Simulation summary

1. cubic Ca3AsSb (#221): GW (G0W0@PBE) theoretical minimum direct band gap 0.968 eV
2. monoclinic ZrO2, at 16 GPa: PBE theoretical minimum direct band gap 4.369 eV [observed: ZrO2 (monoclinic, P21/c) at ambient pressure: smallest direct gap = 5.3 eV (electron energy loss spectroscopy)]
3. tetragonal Rb2ClBr (#123), -1.5% biaxial strain in the (001) plane: GW (G0W0@PBE) theoretical minimum direct band gap 6.586 eV
4. CsCl-type CsBr (#221): SCAN theoretical minimum direct band gap 5.210 eV [observed: band gap = 7.3 eV]
5. rhombohedral PbBi2SnO6 (#146): RPBE theoretical minimum direct band gap 2.384 eV
6. tetragonal Pb2SSe (#123): AM05 theoretical minimum direct band gap 0.345 eV [observed: PbS0.5Se0.5 (alloy, Fm-3m): band gap = 0.33 eV (300 K)]
7. orthorhombic Ba2ZnSb2 (#72), -1% biaxial strain in the (001) plane: PBEsol theoretical minimum direct band gap 0.365 eV
8. tetragonal BaPbHf2O6 (#123), +1.6% biaxial strain in the (001) plane, other dimensions held: HSE06@PBE (remark: doubtful: the step to a band edge, which was taken from another method's bands, may not hold here) theoretical minimum direct band gap 4.931 eV
9. rhombohedral GaAlO3 (#148), +2.4% biaxial strain in the (10-10) plane: r2SCAN+D3(BJ) theoretical minimum direct band gap 4.140 eV [observed: GaAlO3 (alloy, R-3c): band gap = 6.45 eV (film, XPS energy-loss onset)]
10. cubic HfO2 (#225), at 4 GPa: GW (G0W0@LDA) theoretical minimum direct band gap 5.585 eV [observed: HfO2 (monoclinic, P21/c) at ambient pressure: smallest direct gap = 5.61 eV (powder, 300 K, diffuse reflectance)]
11. InN (F-43m), -3% biaxial strain in the (001) plane, other dimensions held: HSEsol theoretical minimum direct band gap 0.661 eV [observed: unstrained InN (zincblende, F-43m): band gap = 0.61 eV (direct)]
12. orthorhombic GeZrO4 (#65), +1% uniaxial strain along [010]: GW (G0W0@LDA) theoretical minimum direct band gap 3.123 eV